Calculated properties

[PBEsol] In4Al2P3N3 (Cm, #8): calculated band gap = 0.00 eV
[PBEsol] ordered W0.8Mo0.2 (R-3m, #166): density of states within about 0.2 eV of the Fermi level = 0.494 states/eV per atom
[PBE+D3] ordered In0.25Ga0.5Al0.25Sb (R3m, #160), under biaxial strain of +1% in the (11-20) plane: energy relative to the unstrained cell = 1.936 meV/atom, mean in-plane stress, positive in tension = 0.958 GPa
[rev-vdW-DF2] Ge3BiGaTe6 (R3m, #160): lattice constant a = 4.195 Å, lattice constant c = 62.42 Å, density = 6.608 g/cm³, mean distance to the nearest neighbour = 2.895 Å, shortest distance from Ge to its first shell of neighbours = 2.823 Å, longest distance from Ge to its first shell of neighbours = 3.180 Å
[PBEsol] alpha-quartz GeO2 (P3221), +0.75% uniaxial strain along [1-100]: static dielectric constant = 6.4 [expt.: unstrained GeO2 (P42/mnm): static permittivity = 14.5 (single crystal, in the basal plane, infrared reflectance)]
[rev-vdW-DF2] SnGe3Se4 (Pm), -1.2% uniaxial strain along [010] (remark: doubtful): mean electron effective mass = 0.22 electron masses
[PBE] ordered Sr0.5Ca0.5SnO3 (I-42m, #121) (remark: without LO-TO splitting): highest zone-center phonon frequency = 716 cm⁻¹
[PBE] WZrS4, two-dimensional (2D) nanosheet, lattice fixed to that of WMoS4: work function = 5.85 eV
[PBE] CsCl-type SiRu (Pm-3m): bulk modulus = 255 GPa
[PBEsol] Mg3FeSi2O8 (Pmc21, #26), +0.75% uniaxial strain parallel to [010] (remark: doubtful: the gap is so narrow that the bands may be inverted): mean electron effective mass = 3.91 electron masses
[PBEsol] WMoN2 (P-3m1), +1% biaxial strain in the (0001) plane: lattice constant a = 2.860 Å, lattice constant c = 5.660 Å, density = 12.75 g/cm³, mean distance to the nearest neighbour = 2.172 Å, shortest distance from N to its first shell of neighbours = 2.169 Å, longest distance from N to its first shell of neighbours = 2.180 Å
[PBEsol] EuIn2Si2 (P4mm, #99), lattice fixed to that of CaIn2Si2: net magnetic moment = 1.38 μB per atom